An isolated sheet of delta-GaSe (3 layers) was studied in PBE0@PBE, where its theoretical minimum direct band gap equals 2.612 eV. In experiments on GaSe (P63mc), the band gap is 3.5 eV (film, 1 layer, 77 K, scanning tunnelling spectroscopy).
Within HSEsol, a (010) film of YScInN3 (about 7 Å thick (on the ordered crystal's own axes), with Bi for the outermost Y) is found to have a theoretical minimum direct band gap of 1.246 eV.
Within DFT (PBEsol), the InAl3N4(11-20) surface in P3m1, No. 156 (4.8 Å film) is found to have a theoretical minimum direct band gap of 1.125 eV.
A sheet of InGaSe2 in P3m1 (2 layers) was studied in HSE06@PBE, where its theoretical minimum direct band gap equals 1.712 eV.
The (110) surface of zinc-blende ZnSe in F-43m (10.0 Å film) was studied in HSEsol, where its theoretical minimum direct band gap equals 2.828 eV. Experiment gives ZnSe (F-43m) a band gap of 2.7 eV (p-type).
Within HSE06@PBE, the AlInN2(110) surface in P4/mmm, No. 123 (4.4 Å film) is found to have a theoretical minimum direct band gap of 2.533 eV. Experiment gives Al0.5In0.5N (alloy, wurtzite, P63mc) an optical gap of 2.56 eV (film, sputtered on sapphire, degenerate n-type 10^20-10^21 cm-3, Burstein-Moss shifted).
the SnGe3Te4(010) surface in Cm, No. 8 (10.6 Å film) was studied in HSE06 hybrid DFT, where its theoretical minimum direct band gap equals 0.852 eV.
Within HSE06@PBE, K2ClBr in P4/mmm, No. 123 is found to have a theoretical minimum direct band gap of 5.757 eV.
the InGaPAs(11-20) surface in R3m, No. 160 (4.1 Å film) was studied in DFT (PBEsol), where its theoretical minimum direct band gap equals 1.949 eV.
Within r2SCAN+D3(BJ), the H4NF(10-10) surface in P63mc, No. 186 (11.3 Å film) is found to have a theoretical minimum direct band gap of 6.480 eV.
Within HSE06 hybrid DFT, the TiSiC2(11-20) surface in P63mc, No. 186 (8.0 Å film) is found to have a theoretical minimum direct band gap of 1.687 eV.
An isolated sheet of WMoO6 in Pm, No. 6 (2 layers) was studied in HSE06@PBE, where its theoretical minimum direct band gap equals 3.197 eV.
An isolated sheet of HfSSe in P-3m1, No. 164 (1 layer) was studied in HSE03, where its theoretical minimum direct band gap equals 2.214 eV.
Within DFT (PBE), the Cs2GeF6(110) surface in Fm-3m, No. 225 (6.5 Å film) is found to have a theoretical minimum direct band gap of 5.965 eV.
Within HSE06+D3(BJ), the (100) surface of AgP2 in P21/c (11.3 Å film) is found to have a theoretical minimum direct band gap of 1.761 eV.
Within r2SCAN meta-GGA, the CaH2(110) surface in Fm-3m, No. 225 (17.1 Å film) is found to have a theoretical minimum direct band gap of 0.892 eV.
Within PBE+D3, an isolated sheet of Bi4Sb2Te9 in C2/m, No. 12 (1 layer) is found to have a theoretical minimum direct band gap of 1.153 eV.
Within HSE06@PBE, the (001) surface of SiGe in Pmma (16.8 Å film, hydrogen-capped) is found to have a theoretical minimum direct band gap of 1.424 eV.
InSc2N3 in P-3m1, No. 164 was studied in DFT (PBE), where its theoretical minimum direct band gap equals 2.110 eV.
Within PBE+D4, the (100) surface of Zn5S2Se3 in I-4m2 (8.0 Å film) is found to have a theoretical minimum direct band gap of 2.037 eV. When ZnS0.4Se0.6 (alloy, F-43m) is measured, the band gap is 2.83 eV (film, optical transmittance).
the zinc-blende InN(110) surface (3.6 Å film) was studied in HSEsol, where its theoretical minimum direct band gap equals 2.019 eV. Measurements on bulk InN (zincblende, F-43m) find a band gap of 0.61 eV (direct).
Within DFT-LDA, low cristobalite (SiO2) is found to have a theoretical minimum direct band gap of 5.322 eV. Experiment gives SiO2 (P42/mnm) an optical gap of 8.75 eV (single crystal, 290 K, optical absorption threshold).
Within DFT (PBE), a sheet of W2Mo2S5Te3 in Cm (1 layer) is found to have a theoretical minimum direct band gap of 1.608 eV.
the CuPt-ordered Ga2AsSb(11-20) surface (6.2 Å film) was studied in revPBE (remark: doubtful: the gap is so narrow that the bands may be crossed or inverted), where its theoretical minimum direct band gap equals 0.380 eV. When bulk GaAs0.5Sb0.5 (alloy, F-43m) is measured, the band gap is 0.81 eV.
Within HSE06@PBE, the Ge2NPO(010) surface in Cc, No. 9 (9.3 Å film) is found to have a theoretical minimum direct band gap of 2.166 eV.
β-HfNCl was studied in vdW-DF-C09, where its theoretical minimum direct band gap equals 2.447 eV. When it is measured, the smallest direct gap is 4.0 eV (powder, optical spectroscopy).
Within HSE06 hybrid DFT, the B1 PbTe(001) surface (16.1 Å film) is found to have a theoretical minimum direct band gap of 1.178 eV. Experimentally, bulk PbTe (rocksalt, Fm-3m) has a smallest direct gap of 0.32 eV (300 K, direct).
Within DFT (PBEsol), the (010) surface of PtGeO3 in Cc (11.7 Å film) is found to have a theoretical minimum direct band gap of 0.377 eV.
Within PBE0@PBE, HfSiO4 in Cmmm, No. 65 is found to have a theoretical minimum direct band gap of 4.427 eV.
An isolated sheet of 1T-SnSSe (2 layers) was studied in PBEsol+D3, where its theoretical minimum direct band gap equals 1.222 eV.
Within RPBE, the (11-20) surface of CsLaNF in R3m (3.9 Å film) (remark: doubtful) is found to have a theoretical minimum direct band gap of 1.697 eV.
Within DFT (PBEsol), the (010) surface of Ta2O5 in Cmmm (19.5 Å film) is found to have a theoretical minimum direct band gap of 1.914 eV. Experimentally, bulk Ta2O5 (Amm2) has a band gap of 4.0 eV (powder, diffuse reflectance).